First-principles data

Crystal, Symmetry, Method, Remark, Result, experiment
Ce4ON3, "Cmmm, #65", r2SCAN, -, net moment 0.00 μB/atom, -
Hf2WAu, "P4/mmm, #123", r2SCAN, -, field gradient Vzz (Hf) 6.11 ×10²¹ V/m²; field gradient's asymmetry (Hf) 0.00; quadrupole coupling size (Hf) 498 MHz; highest NQR line (Hf) 107 MHz; field gradient Vzz (W) 28.7 ×10²¹ V/m²; field gradient's asymmetry (W) 0.00, -
Sr2(HF2)(PF6)F2, "P-1, #2", r2SCAN, -, electron mass (at 17° from [1−1−1]) 0.60 m_e; electron mass (at 14° from [1−11]) 0.62 m_e; electron mass (at 25° from [110]) 0.67 m_e, -
alpha-Pa, -, r2SCAN, -, volume 24.5 Å³/atom, volume = 24.94 Å³/atom (diffraction)
rock-salt SnSb, Fm-3m, r2SCAN+rVV10, -, elastic constant (C11) 142 GPa; elastic constant (C12) 20.8 GPa; elastic constant (C44) 21.9 GPa, -
Sc6IrAs2, P-62m, r2SCAN, -, nearest neighbours (Sc–Ir) 2.67 Å; nearest neighbours (Sc–As) 2.82 Å, -
La2YSnN, "P4/mmm, #123", r2SCAN+rVV10, -, elastic constant (C11) 152 GPa; elastic constant (C12) 31.7 GPa; elastic constant (C13) 54.4 GPa; elastic constant (C33) 154 GPa; elastic constant (C44) 54.6 GPa; elastic constant (C66) 28.0 GPa, -
FeCoPt, P63/mmc, r2SCAN with spin–orbit coupling, -, magnetic anisotropy constant -10.9 MJ/m³; magnetic anisotropy energy -1.3 meV per magnetic atom; spin magnetisation 1.56 T, -
SrPdPtIn5, "Imm2, #44", r2SCAN, -, resistivity times mean free path along worst axis 25.9 ×10⁻¹⁶ Ω m², -
Pt4InB, "C2/c, #15", r2SCAN, -, unscreened plasma energy of free electrons 5.16 eV; least unscreened plasma energy over polarisations 5.00 eV; plasmonic quality −ε1/ε2 at 633 nm 0.27; sunlight absorbed by an opaque piece 39 %; daylight through a 10 nm film 32 %; width of hyperbolic range 0.00 eV, -
MnPtZn, "Imm2, #44", r2SCAN, "metallic, and in good metals electrons carry most of the heat", bulk over shear modulus 2.52; longitudinal sound speed 4.38 km/s; transverse sound speed 2.23 km/s; mean sound speed 2.50 km/s; Debye temperature 306 K; minimum lattice thermal conductivity 0.83 W/(m K), -
Na2CdGe2S6, "Cc, #9", r2SCAN, -, distance to the next valence band 0.01 eV, -
NaPuMoO4(SeO4), "I-4, #82", HSE06, -, calculated least direct gap 2.67 eV, -
CoV2O6, "C2/c, #15", r2SCAN+U, -, energy of formation -2.13 eV/atom, -
Rb2FeI4, "P2_1, #4", r2SCAN+U+rVV10, -, nearest neighbours (Fe–I) 2.64 Å; nearest neighbours (Rb–I) 3.63 Å, -
Y2NiPtAl4, "Amm2, #38", r2SCAN, -, permittivity at 633 nm (ε1) -1.5; permittivity at 633 nm (ε2) 21, -
LaMnRhSi2, "I-4m2, #119", r2SCAN, -, energy of formation -0.88 eV/atom, -
MnNi4Zn, C2/m, r2SCAN, -, magnetisation 0.93 T; spin polarisation at Fermi level -43 %, -
SrZnGa2Al, "I-4m2, #119", r2SCAN, -, mean Bader charge (Sr) 1.35 e; mean Bader charge (Zn) -0.18 e; mean Bader charge (Ga) -1.13 e; mean Bader charge (Al) 1.09 e, -
Ca2Al2Sn2O9, Pbcn, r2SCAN, -, mean Bader charge (Ca) 1.61 e; mean Bader charge (Al) 2.56 e; mean Bader charge (Sn) 2.56 e; mean Bader charge (O) -1.50 e, -
Na2Co(H2P2O7)2·4H2O, "P2_1/m, #11", r2SCAN+U+rVV10, -, energy of formation -1.75 eV/atom, -
BaPd2S3, "P4_12_12, #92", r2SCAN shifted to the HSE06 gap, -, calculated onset above band gap 0.47 eV; onset of direct absorption at 10 per μm 2.57 eV; direct absorption at 589 nm 0.00 per μm; efficiency of an ideal solar cell 0.5 μm thick by direct absorption 13.0 %, -
Ca3P2, "P-3m1, #164", r2SCAN+rVV10, -, energy of formation -1.32 eV/atom, "Ca3P2 (phase not stated): formation enthalpy = -506.5 kJ/mol (298 K, relative to white phosphorus)"
TaGe2, I4/mmm, r2SCAN, -, plasma frequency 5.87 eV; rms Fermi velocity 9.25 ×10⁵ m/s; resistivity times mean free path 13.7 ×10⁻¹⁶ Ω m²; lowest plasma frequency 4.89 eV; highest plasma frequency 6.30 eV; resistivity times mean free path along best axis 12.3 ×10⁻¹⁶ Ω m², -
K8Cr4UO18(NO3)2, "P-1, #2", r2SCAN, -, nearest neighbours (N–O) 1.25 Å; nearest neighbours (Cr–O) 1.61 Å; nearest neighbours (U–O) 1.81 Å; nearest neighbours (K–O) 2.67 Å, -
C14H12BClN2O2, C2/m, r2SCAN+rVV10, -, field gradient Vzz (B) 2.99 ×10²¹ V/m²; field gradient's asymmetry (B) 0.34; quadrupole coupling size (B) 2.93 MHz; highest NQR line (B) 1.49 MHz; field gradient Vzz (O) 9.45 ×10²¹ V/m²; field gradient's asymmetry (O) 0.11, -
LaPdAl2, "Cmcm, #63", r2SCAN, -, quadrupole coupling size (Pd) 30.6 MHz; highest NQR line (Pd) 9.13 MHz, -
LiGd2MoO6, "C2/m, #12", r2SCAN+U, -, field gradient Vzz (Li) 0.144 ×10²¹ V/m²; field gradient's asymmetry (Li) 0.33; quadrupole coupling size (Li) 0.140 MHz; highest NQR line (Li) 0.071 MHz; field gradient Vzz (Gd) -14.1 ×10²¹ V/m²; field gradient's asymmetry (Gd) 0.43, -
Ti3AlC2, P63/mmc, r2SCAN, -, wavelength (dip in reflectance) 540 nm; reflectance (dip in reflectance) 45 %, -
GdSeCl, Pmmn, r2SCAN+rVV10, -, electron mass (along a) 4.4 m_e; electron mass (along b) 4.5 m_e; electron mass (along c) 25 m_e, -
ordered RbI0.5Cl0.5, "R-3m, #166", r2SCAN+rVV10, -, distance to the next valence band 0.00 eV, -
alpha-SmB3O6, -, r2SCAN, -, elastic constant (C11) 205 GPa; elastic constant (C12) 74.7 GPa; elastic constant (C13) 115 GPa; elastic constant (C22) 247 GPa; elastic constant (C23) 127 GPa; elastic constant (C33) 235 GPa, -